In2S2Te (space group I4/mmm) by PET-OMat-S (machine-learned potential) (remark: doubtful: it relaxed to a cell whose proportions differ from the given one's by over 8%; without LO-TO splitting) => highest Γ-point phonon frequency 217 cm⁻¹
ordered ScIn$_{0.5}$Ga$_{0.5}$O$_{3}$ (space group R3) by PBEsol (remark: doubtful) => directional harmonic mean hole mass ⟨1/m$_{h}$*⟩⁻¹ 1.953 m_e
Y$_{2}$CdS$_{4}$ thiospinel, (001)-plane biaxial strain: +0.5% by r2SCAN+D3(BJ) => average electron effective mass 0.26 m_e
MoIr (space group P$\bar{3}$m1) by PBEsol => atomic volume 14.8 Å³/atom [experimental value: MoIr (Pmma): volume = 14.64 Å³/atom (diffraction)]
CeIrAs (space group P63/mmc) by MS2 (remark: doubtful: it includes the strain energy of another functional's geometry) => E$_{form}$ -0.98 eV/atom
In$_{6}$NP$_{3}$Sb$_{2}$ (space group P3m1), under uniaxial strain of -1.6% in the [1$\bar{1}$00] direction by r2SCAN (remark: doubtful: the k-mesh, or the interpolation on it, may be too coarse) => mean density of states in a window of roughly ±0.4 eV centred on E$_{F}$ 0.073 states/eV per atom
cubic KCdF3 (space group Pm-3m) by PBE+D4 => atomic volume 17.6 Å³/atom [experimental value: KCdF3 (Pnma): volume = 16.13 Å³/atom (diffraction)]
YMnGa (space group P4/nmm) by PW91 => mean density of states in a window of roughly ±0.2 eV centred on E$_{F}$ 0.905 states/eV per atom, spin polarisation near the Fermi level -43.75 %, highest spin moment of any atom 2.402 μB
Sn (space group P63/mmc) by PBEsol => mean density of states in a window of roughly ±0.2 eV centred on E$_{F}$ 0.046 states/eV per atom
Hf3VS8 (space group P2/m) by PBE+D3(BJ) => ρ 5.723 g/cm3, average nearest-neighbour interatomic distance 2.481 Å, cell length a 6.110 Å, lattice parameter b 3.521 Å, unit-cell edge length c 11.37 Å, angle β between the conventional lattice vectors a and c 90.07 °
TlGaCl$_{2}$Br$_{2}$ (space group C2/m) by rev-vdW-DF2 => cell length a 11.53 Å, lattice parameter b 3.717 Å, unit-cell edge length c 8.201 Å, ρ 5.158 g/cm3, average nearest-neighbour interatomic distance 2.598 Å, angle β between the conventional lattice vectors a and c 112.3 °
cubic cesium lead fluoride, under uniaxial strain of +0.5% in the [001] direction by PBEsol => elastic strain energy 0.012 meV per atom, applied uniaxial stress (σ > 0 for tension) 0.421 GPa
ordered In$_{0.25}$Ga$_{0.5}$Al$_{0.25}$P (space group P$\bar{4}$m2), ε = +4.5% along [001], all other strain components zero by GW (G₀W₀@PBEsol) => computed electronic band gap 1.82 eV
ordered KCl$_{0.5}$Br$_{0.5}$ (space group R$\bar{3}$m), (0001)-plane biaxial strain: -1% by PBE0@PBE => computed electronic band gap 6.61 eV
LiBiTi2O6 (space group R3) by PBE => computed electronic band gap 2.69 eV
Ba2NiCo2O6 (space group R-3m) by PBE+U => cell length a 5.871 Å, unit-cell edge length c 16.43 Å
HfSn2N4 (space group Pm), on the lattice of GeSn2N4 by r2SCAN => computed electronic band gap 1.40 eV
PtNi$_{3}$Al$_{4}$ (space group Pm) by PBEsol => mean first-shell distance ⟨R⟩ for the Al site 2.528 Å
InGaO$_{3}$ (space group R$\bar{3}$), (0001)-plane biaxial strain: +2.4% by GLLB-SC => computed electronic band gap 3.27 eV [experimental value: unstrained InGaO3 (β-Ga2O3 type, C2/m): band gap = 3.3 eV (approximate)]
LiH (space group Fm-3m) by PBE => computed electronic band gap 3.16 eV
Pb$_{2}$SbNbO$_{6}$ (space group Pmm2) by PBEsol => E$_{form}$ -1.70 eV/atom
Nb$_{2}$N (diniobium nitride) (space group P$\bar{3}$m1) by PET-OMat-S (machine-learned potential) (remark: without LO-TO splitting) => highest Γ-point phonon frequency 523 cm⁻¹
MgGeSi$_{2}$P$_{4}$ (space group I$\bar{4}$) by LDA => mean density of states in a window of roughly ±0.2 eV centred on E$_{F}$ 0.224 states/eV per atom
Ca4GeN4 (space group P21/c), +3% biaxial strain in the (010) plane, other dimensions held by PBEsol => average electron effective mass 0.31 m_e